First-principles data

iridium monosilicide [#14]
functional: r2SCAN
atomic volume: 14 Å³ per atom
measured: IrSi (Pnma): volume 13.99 Å³/atom (diffraction)

Ag<sub>2</sub>NaRb<sub>3</sub>Sb<sub>2</sub> [#6]
functional: r2SCAN+rVV10
average partial charge on rubidium by Bader partitioning: 0.72 e
average partial charge on sodium by Bader partitioning: 0.81 e
average partial charge on silver by Bader partitioning: -0.33 e
average partial charge on antimony by Bader partitioning: -1.15 e

germanium(II) oxide [#57]
functional: r2SCAN+rVV10
average atomic basin volume of germanium from Bader analysis: 17.7 Å^3
average atomic basin volume of oxygen from Bader analysis: 12.0 Å^3

PtAg<sub>3</sub>I<sub>2</sub>Br<sub>6</sub> [#12]
functional: r2SCAN+rVV10
E<sub>f</sub>: -0.3 eV atom⁻¹

Be<sub>2</sub>NaCsF<sub>6</sub> [#15]
functional: r2SCAN
average partial charge on cesium by Bader partitioning: 0.93 e
average partial charge on sodium by Bader partitioning: 0.92 e
average partial charge on beryllium by Bader partitioning: 1.79 e
average partial charge on fluorine by Bader partitioning: -0.90 e

Ga<sub>5</sub>CuMo<sub>2</sub> [#115]
functional: r2SCAN
interband ε<sub>2</sub> at 3 eV: 23
interband ε<sub>2</sub> at 5 eV: 20

Y3IrSi3 [C2/m]
functional: r2SCAN
resistivity–mean free path product along the worst axis: 38.9 ×10⁻¹⁶ Ω m²

Ta<sub>2</sub>CoMg<sub>2</sub>O<sub>8</sub> [#15]
functional: r2SCAN+U
shear modulus μ: 70.0 GPa
E-modulus: 183 GPa
Poisson's coefficient ν: 0.31
crystal density: 6.87 g/cm^3
bulk modulus B: 153 GPa
elastic anisotropy index Aᵁ: 0.24